| crystal | space group | case | method | remark | calculated electronic band gap [eV] | lab value |
|---|---|---|---|---|---|---|
| ilmenite SnZnO₃ | - | (0001) in-plane biaxial strain of +0.5% | HSE06@PBE | - | 3.18 | unstrained SnZnO3 (R-3): optical gap 3.7 eV (at an unstated temperature, by optical absorption) |
| beta-Ge3N4 | P63/m | - | BLYP+D3 | - | 1.85 | - |
| baddeleyite-type TiO₂ | P2₁/c, #14 | P = 8 GPa | GGA-PBEsol | - | 2.15 | TiO2 (phase not stated) at ambient pressure: band gap 3.21 eV (approximate) |
| HfZr3O8 | P-4m2 | +0.75% biaxial strain in the (100) plane | r²SCAN | - | 4.65 | - |
| FeB-type TiSi | Pnma, #62 | uniaxially strained by +2% along [010], zero transverse strain | GGA-PBE | - | 0.00 | unstrained TiSi (Pnma): band gap 0 eV (metallic, no gap) |
| rocksalt TiN | - | sheared by +1.8% between the [110] and [001] axes | GGA-PBE | - | 0.00 | unstrained TiN (rock-salt (B1), Fm-3m): band gap 0 eV (a metal, no gap) |
| InGaAl4N6 | P3m1 | -0.75% biaxial strain in the (0001) plane | GGA-PBE | - | 1.48 | - |
| h-BN | - | (0001) in-plane biaxial strain of +1.2% | GW (G₀W₀@PBE) | - | 5.03 | unstrained BN (hexagonal, P63/mmc): band gap 6.4 eV (approximate) |
| AlGa₂N₃ | P3̄m1, #164 | P = 8 GPa | HSE06@PBE | - | 2.89 | AlGa2N3 (alloy, P63mc): band gap 4.09 eV (film, photoluminescence peak) |
| GaH2F | P4/mmm | - | WC | - | 0.00 | - |
| CrMn3O8 | C2/m | +0.8% uniaxial strain along [001] | GGA-PBE | - | 0.00 | - |
| W₃GeSi₅ | Fmm2, #42 | uniaxially strained by -3% along [001], zero transverse strain | GGA-PBE | - | 0.00 | - |
| Ge3Si3N8 | P-6 | +3% biaxial strain in the (0001) plane, other dimensions held | GGA-PBEsol | - | 2.40 | - |
| Pt₂FeMn | Pmmm, #47 | - | DFT-LDA | - | 0.00 | - |
| Co3TiSi8 | Cmmm | at 4 GPa | GGA-PBE | - | 0.00 | - |
| TaAlO₄ | Cmc2₁, #36 | - | HSEsol | - | 4.77 | - |
| HfGeO₄ | Pmmm, #47 | - | GGA-PBE | - | 1.00 | - |
| cubic perovskite PbCsI₃ | - | - | GGA-PBEsol | - | 1.20 | - |
| cubic TiBaO₃ | Pm3̄m, #221 | -1.2% uniaxial strain parallel to [110] | GGA-PBEsol | - | 1.78 | unstrained TiBaO3 (Pm-3m): band gap 3.41 eV (thermal gap from high-temperature equilibrium conductivity (above 600 C), conductivity minimum vs PO2) |
| Zn₃CdS₄ | P3m1, #156 | +2.4% uniaxial strain parallel to [11̄00] | HSE06@PBE | - | 2.62 | Cd0.25Zn0.75S (alloy, P63mc): band gap 3.2 eV (film, optical absorption) |
| InSrRbP₂ | P4̄m2, #115 | - | PBE0@PBE | - | 1.79 | - |
| Nb₄Na₂O₁₁ | C2/m, #12 | - | r2SCAN+rVV10 | - | 3.17 | Nb4Na2O11 (C2/c): band gap 3.6 eV (powder) |
| Mg2Hg2SeTe3 | Pm | - | GGA-PBEsol | doubtful: the gap is so narrow that the bands may be crossed or inverted | 0.03 | - |
| B1 ZnO | - | -1% uniaxial strain parallel to [110] | GW (G₀W₀@PBE) | - | 2.28 | unstrained ZnO (phase not stated): band gap 3.2 eV (near room temperature) |